{"formula": "HfPd₂Mn", "sg": "I4/mmm", "xc": "DFT (PBEsol)", "shear sound speed (polycrystalline) [km/s]": 2.409, "Debye temperature from elastic constants [K]": 322.5}
{"formula": "CdScInO₄", "sg": "Imma", "xc": "MACE-MPA-0+D3(BJ) (machine-learned potential)", "shear sound speed (polycrystalline) [km/s]": 2.812, "Debye temperature from elastic constants [K]": 393.6}
{"formula": "Sr₆Sb₂AsBr₃", "sg": "C2/m", "xc": "PET-OMat-S+D3(BJ) (machine-learned potential)", "shear sound speed (polycrystalline) [km/s]": 1.858, "Debye temperature from elastic constants [K]": 188.5}
{"formula": "SnZrI₄Cl₂", "sg": "P-1", "xc": "PET-OMAD-S (machine-learned potential)", "shear sound speed (polycrystalline) [km/s]": 1.331, "Debye temperature from elastic constants [K]": 133.7}
{"formula": "Nb₃Co₄Zn", "sg": "R-3m", "xc": "DFT (PBEsol)", "shear sound speed (polycrystalline) [km/s]": 2.061, "Debye temperature from elastic constants [K]": 293.1}
{"formula": "Mn₃Fe₂NiAl₆", "sg": "Cmmm", "xc": "MACE-MPA-0 (machine-learned potential)", "shear sound speed (polycrystalline) [km/s]": 3.668, "Debye temperature from elastic constants [K]": 523.1}
{"formula": "Ni₅Pd₃Ag₂", "sg": "C2", "xc": "EAM (force field)", "shear sound speed (polycrystalline) [km/s]": 1.961, "Debye temperature from elastic constants [K]": 275.1}
{"formula": "Cd₆S₂TeSe₃", "sg": "Cm", "xc": "DFT (PBEsol)", "shear sound speed (polycrystalline) [km/s]": 1.691, "Debye temperature from elastic constants [K]": 187.0}
{"formula": "YInGaAlN₄", "sg": "Pm", "xc": "DFT (PBEsol)", "shear sound speed (polycrystalline) [km/s]": 3.115, "Debye temperature from elastic constants [K]": 437.8}
{"formula": "Cd4S3Te", "sg": "Pmn21", "xc": "DFT (PBEsol)", "shear sound speed (polycrystalline) [km/s]": 1.754, "Debye temperature from elastic constants [K]": 196.7}
{"formula": "MgSiO₃", "sg": "C2/m", "experimental value": "MgSiO3 (enstatite, Pbca): Debye temperature 731 K (298 K, from elastic constants, from room-temperature elastic moduli); MgSiO3 (perovskite, Pnma): transverse speed of sound 6.69 km/s (298 K)", "xc": "r2SCAN meta-GGA", "shear sound speed (polycrystalline) [km/s]": 5.304, "Debye temperature from elastic constants [K]": 813.7}
{"formula": "AgInTe₂", "sg": "R3m", "experimental value": "AgInTe2 (chalcopyrite, I-42d): Debye temperature 156 K (calorimetric, 0 K value, low-temperature specific heat); AgInTe2 (diamond-like, I-42d): transverse speed of sound 1.516 km/s (ceramic, ultrasonic resonance interference)", "xc": "r2SCAN meta-GGA", "shear sound speed (polycrystalline) [km/s]": 1.397, "Debye temperature from elastic constants [K]": 144.3}
{"formula": "SrMgLa2", "sg": "Pmm2", "xc": "HSE06 hybrid DFT", "shear sound speed (polycrystalline) [km/s]": 1.534, "Debye temperature from elastic constants [K]": 151.2}
{"formula": "Be₄SeO₃", "sg": "P-43m", "xc": "DFT (PBEsol)", "shear sound speed (polycrystalline) [km/s]": 5.243, "Debye temperature from elastic constants [K]": 826.8}
{"formula": "BaTaNbF₆", "sg": "P312", "xc": "DFT (PBEsol)", "shear sound speed (polycrystalline) [km/s]": 2.482, "Debye temperature from elastic constants [K]": 337.1}
{"formula": "CaRu2S2O4", "sg": "C2", "xc": "MACE-MPA-0 (machine-learned potential)", "remark": "doubtful: it relaxed to a cell whose proportions differ from the given one's by over 8%", "shear sound speed (polycrystalline) [km/s]": 2.574, "Debye temperature from elastic constants [K]": 346.2}